Within PBEsol+DMFT, Co5GaB2 [Immm, orthorhombic] is found to have a theoretical band gap of 0.00 eV.
Within DFT-PBEsol, Cs2NbCl4Br2 [I4/mmm] is found to have an energy of formation of -1.65 eV/atom.
Zr6N5O [C2/m] was studied in MACE-MPA-0 (machine-learned potential), where its bulk modulus equals 230 GPa.
A neutral Al vacancy (next to 3 N) in Al5N4As [Cm] (30-atom cell) was studied in DFT-PBEsol, where its density of states within about 0.4 eV of the Fermi level equals 0.182 states/eV per atom.
Within DFT (r2SCAN), the (1 0 0) face of PtPd3Ni4 [I4/mmm, tetragonal] (5.7 Å film) is found to have a mean distance to the nearest neighbour of 2.582 Å, a distance between the film's outermost nuclei of 3.878 Å and a shortest distance between two atoms of 2.547 Å.
The (10-10) face of Sc3Ga4Ge2 [P-62m, hexagonal] (17.8 Å film) was studied in PET-MAD-S 1.6 (machine-learned potential), where its surface energy equals 0.92 J/m2.
Within DFT (LDA), Pb3SnO6 [R-3, rhombohedral] is found to have a hole mass (harmonic mean over directions) of 1.200 m_e.
Within DFT (r2SCAN), the Ni_In defect in blue gold (AuIn2) (1 in 16) (remark: doubtful) is found to have a substitution energy of 1.53 eV.
Within r²SCAN-L, the Ta_Bi defect in bismuth oxytelluride (Bi2O2Te) [I4/mmm, tetragonal] (1 in 10) is found to have a density of states within about 0.4 eV of the Fermi level of 0.240 states/eV per atom.
Ti8CuNi2Pt [I4/mmm, tetragonal] was studied in EAM (force field), where its elastic Debye temperature equals 294.4 K.
The Al_Co defect in WCo [P63/mmc, hexagonal] (1 in 18) was studied in DFT-PBEsol, where its density of states within about 0.4 eV of the Fermi level equals 0.919 states/eV per atom.
Sr2PbSnO6 [P21/c] was studied in DFT (r2SCAN), where its theoretical smallest direct gap equals 1.665 eV.
Within r²SCAN+rVV10, the N_S defect (site 2 of 3) in NbW3S3Se5 [Pm, monoclinic] (1 in 6) is found to have a density of states within about 0.4 eV of the Fermi level of 0.290 states/eV per atom.
The P_O defect in ilmenite nickel(II) titanate (1 in 24) was studied in DD-r²SCANH (remark: not the ground state), where its theoretical widest gap near the Fermi level equals 1.684 eV, its theoretical gap between filled and empty levels equals 1.684 eV, its net spin moment of the cell equals 15 μB and its largest spin moment on one atom equals 1.730 μB.
MgRhCoSi [F-43m] was studied in r²SCAN+rVV10 (remark: doubtful: it includes the strain energy of another functional's geometry), where its energy of formation equals -0.49 eV/atom.
Within DFT (r2SCAN), BaRh4SO7 [Cm, monoclinic] (close pair) (remark: doubtful: the cells may differ in a second way, such as a distortion that only some of them made, so their differences needn't come from the stated change) is found to have an interaction energy of the pair (negative for attraction) of 0.012 eV.
Within DFT (r2SCAN), the (10-11) surface of In2Te3 [R-3c] (12.2 Å film) is found to have a mean distance to the nearest neighbour of 2.859 Å, a distance between the film's outermost nuclei of 11.16 Å and a shortest distance between two atoms of 2.831 Å.
Within DFT (r2SCAN), N substituting for Se in PbSe2 [I4/mcm] (1 in 16) is found to have a substitution energy of 3.10 eV.
Ag substituting for Pd in Sr6PdZn [P-31c] (1 in 4) was studied in OFR2, where its density of states within about 0.4 eV of the Fermi level equals 0.982 states/eV per atom.
The Ru_Ir defect in ZrIr2Zn [Fm-3m, cubic] (1 in 16) was studied in r²SCAN+SOC, where its substitution energy equals 0.33 eV.
Ga2Se5 [I4/m, tetragonal] was studied in HLE17, where its mean electron mass equals 0.33 m_e.
The neutral Sr_Ag defect (site 3 of 3) in SrAg6As2 [P4/mmm, tetragonal] (36-atom cell) was studied in DFT (r2SCAN), where its mean outward shift of the defect site's first shell of neighbours equals 0.168 Å and its largest shift of a host atom equals 0.258 Å.
Within BEEF-vdW, delafossite silver aluminate [R-3m, rhombohedral] is found to have a theoretical band gap of 1.47 eV. Measurements on it find a band gap of 3.2 eV (3-layer polytype, powder, diffuse reflectance).
Within DFT (r2SCAN), Zr5GeN8 [I-4, tetragonal] (remark: doubtful: the cell and its end members may not have kept one structure) is found to have an energy of mixing from Zr3N4 and Ge3N4 in the I-43d structure of 165.9 meV/atom.
Within DFT-PBEsol, Ta3S4 [P63/m] is found to have an energy of formation of -1.12 eV/atom.
Mg2CdZnSe4 [I-42m, tetragonal] was studied in hybrid DFT (HSE06), where its theoretical widest gap near the Fermi level equals 2.677 eV and its theoretical gap between filled and empty levels equals 2.677 eV.
Within DFT (r2SCAN), the (0 0 1) face of VNbO4 [I41/a, tetragonal] (7.6 Å film) is found to have a mean distance to the nearest neighbour of 1.889 Å, a distance between the film's outermost nuclei of 7.018 Å and a shortest distance between two atoms of 1.869 Å.
Within MACE-MPA-0 (machine-learned potential), KCoCl3 [P63/mmc, hexagonal] is found to have a lowest optical phonon at the zone centre (negative if imaginary) of -27.94 cm⁻¹.
The (010) surface of BaYNO [Pca21] (8.4 Å film) was studied in DFT (r2SCAN), where its theoretical band gap equals 1.39 eV.
The Al_Zn defect (12-fold site) in Zr3Zn3N [Fd-3m, cubic] (1 in 12) was studied in DFT-PBEsol, where its substitution energy equals -0.39 eV.
Within DFT (LDA), Li3AlGa2S6 [Cm, monoclinic] (remark: doubtful) is found to have a mean electron mass of 0.37 m_e.
CdHg2STe2 [Imm2, orthorhombic] was studied in HISS+SOC, where its theoretical band gap equals 0.37 eV.